Simulation summary

Crystal  Symmetry  Case  Method  Calculated band gap [eV]  expt.
Cs2Sn2Cl3Br3  P4mm, #99  +1.6% uniaxial strain along [100], other dimensions held  HSE06@PBE  1.14  unstrained CsSnCl1.5Br1.5 (alloy, Pm-3m): band gap 2.26 eV (diffuse reflectance)
Rb2NaAgTi2O6  C2, #5  +6.75% shear strain between [001] and [010]  r2SCAN  2.85  -
MoFeB  P-62m, #189  -  vdW-DF-cx  0.00  -
ScGe2SbSe5  P3m1, #156  -  PBE0  1.56  -